Calculated properties

MgZnS2 in Pnma; HISS; calculated band gap 4.24 eV
HfSTe in P3m1, 2D form, 1-layer; HSE12s; calculated smallest direct gap 1.247 eV
Ta2Si in I4/mcm; HSE12s; density of states within about 0.4 eV of the Fermi level 0.439 states/eV per atom
Mg2InVO6 in R3, neutral In monovacancy (v_In), 40-atom supercell; DFT-HSE06 (remark: doubtful); calculated widest gap near the Fermi level 1.863 eV
Ag6Cu3Al2In in C2/m; vdW-DF3-opt2; calculated band gap 0.00 eV
Y2FeIr4P3 in P-4m2, Ni at the Fe position (NiFe), site fraction 1/4; DFT-r2SCAN; density of states within about 0.4 eV of the Fermi level 0.283 states/eV per atom; spin polarisation near the Fermi level 2.91 %; net spin moment of the cell 8.827 μB; largest spin moment on one atom 2.863 μB
chalcopyrite CuGaS2 in I-42d, Sn substituting for Cu, 1 in 8; MACE-MPA-0 (machine-learned potential); substitution energy 1.81 eV
La4Zn4SiGe3 in C2; DFT-HSE06; formation energy -0.73 eV/atom
YSeF in P4/nmm, neutral Se monovacancy (VSe), 24-atom supercell; r2SCAN+rVV10; net spin moment of the cell 0.074 μB; largest spin moment on one atom 0.004 μB
PbSnPo2 in R-3m, (11-20) surface, 4.6 Å film; DFT-r2SCAN; ionization potential 4.45 eV
Ti2ZnN MAX phase, Bi at the Zn position (BiZn), site fraction 1/8; PET-MAD-S 1.6 (machine-learned potential); substitution energy -0.04 eV
NaNiO2(010) surface in Pmmn, 4.5 Å thick film; DFT-PBEsol; surface energy 0.42 J/m2
Co4Pd in R-3m; DFT-r2SCAN; density of states within about 0.2 eV of the Fermi level 0.790 states/eV per atom; spin polarisation near the Fermi level -63.97 %; shear modulus (Hill average) 92.63 GPa; Young's modulus (Hill average) 240.8 GPa; elastic constant C11 357.0 GPa; elastic constant C12 135.3 GPa
CsGdMnSe3 in Cmcm, neutral Cs monovacancy (VCs), 36-atom supercell; B3PW91 (remark: not the ground state); calculated widest gap near the Fermi level 1.606 eV; net spin moment of the cell 71 μB; largest spin moment on one atom 6.889 μB
LaInO in P4/nmm, neutral In-on-La antisite, 24-atom cell, from the pure elements; DFT-HSE06 (remark: doubtful: it includes the strain energy of another functional's geometry); formation energy 4.47 eV
WNi7 in P-6m2, neutral W-on-Ni antisite defect (WNi) (site 3 of 3), 24-atom supercell; HISS (remark: doubtful: the average over energy may be far from the value at the Fermi level itself, and can even change the other way); density of states within about 0.4 eV of the Fermi level 0.533 states/eV per atom
Hf8CN7 in P2/m, neutral N monovacancy (VN) (site 4 of 5), 32-atom supercell; DFT-r2SCAN; mean outward shift of the defect site's first shell of neighbours 0.028 Å; largest shift of a host atom 0.066 Å
Pb2CoWO6 in C2/m; HISS (remark: not the ground state); calculated widest gap near the Fermi level 3.374 eV; calculated gap between filled and empty levels 3.374 eV; largest spin moment on one atom 2.733 μB
MgCN2 in R-3m, (11-20) surface, 6.5 Å film; DFT-PBEsol; calculated band gap 3.61 eV
chalcopyrite AgInS2, Nb at the Ag position (NbAg), site fraction 1/8; mBEEF (remark: doubtful: the moment doesn't fit the electron count, so bands are partly filled on this k-mesh); net spin moment of the cell 0.820 μB; largest spin moment on one atom 0.903 μB
NbRhCoGa in F-43m; DFT-PBEsol; density of states within about 0.2 eV of the Fermi level 0.546 states/eV per atom; mean Fermi velocity 2.006 10⁵ m/s; spin polarisation near the Fermi level 1.58 %; shear modulus (Hill average) 56.73 GPa; Young's modulus (Hill average) 156.4 GPa; elastic constant C11 244.6 GPa
ScAgGe(11-20) surface in P-6m2, 8.6 Å thick film; r2SCAN+SOC; density of states within about 0.2 eV of the Fermi level 0.503 states/eV per atom
ScHfRuCo in P4mm; DFT-PBEsol; volume 15.6 Å³/atom
LaZr2Ga2(100) surface in I4/mmm, 8.5 Å thick film; DFT-HSE06; calculated band gap 0.00 eV
hexagonal LiO in P63/mmc, Ta at the Li position (TaLi) (site 2 of 2), site fraction 1/16; r2SCANh (remark: doubtful: the moment doesn't fit the electron count, so bands are partly filled on this k-mesh); calculated widest gap near the Fermi level 3.917 eV; calculated gap between filled and empty levels 0.000 eV; net spin moment of the cell 1 μB; largest spin moment on one atom 0.427 μB [observed: undoped LiO (P63/mmc): optical gap 3.0 eV (powder, 295 K, UV/Vis diffuse reflectance)]
WTi2Si2C5 in R3m, N at the C position (NC) (site 5 of 5), 5% N doping; DFT-HSE06 (remark: doubtful: a reported test of magnetic order or of stability may not show what is said of it); density of states within about 0.4 eV of the Fermi level 0.102 states/eV per atom
MgCdSn4O6 in Cm, neutral O monovacancy (VO) (next to 1 Mg and 3 Sn), 36-atom supercell, referenced to the pure elements; SevenNet-0 (machine-learned potential) (remark: doubtful: it includes the strain energy of another functional's geometry); formation energy 3.40 eV
Au2Si in Fm-3m, As substituting for Si, 1 in 16; DFT-r2SCAN; lattice constant a 6.007 Å; mean distance from the doped site to its 8 nearest neighbours 2.763 Å; change in volume per atom 0.945 %
BaPt2Zn2 in I4/mmm; MACE-MPA-0 (machine-learned potential); volume 21.5 Å³/atom
HfPt9Sn2 in P4/mmm, Au substituting for Pt (site 3 of 4), 1 in 36; r2SCAN+SOC (remark: doubtful: it includes the strain energy of another functional's geometry); substitution energy 0.63 eV
NbIr in Pmma, Hf at the Nb position (HfNb) (site 1 of 2), site fraction 1/12; HSEsol; density of states within about 0.4 eV of the Fermi level 0.669 states/eV per atom
NbWAl6(010) surface in C2/m, 3.9 Å thick film; DFT-PBEsol; work function 4.35 eV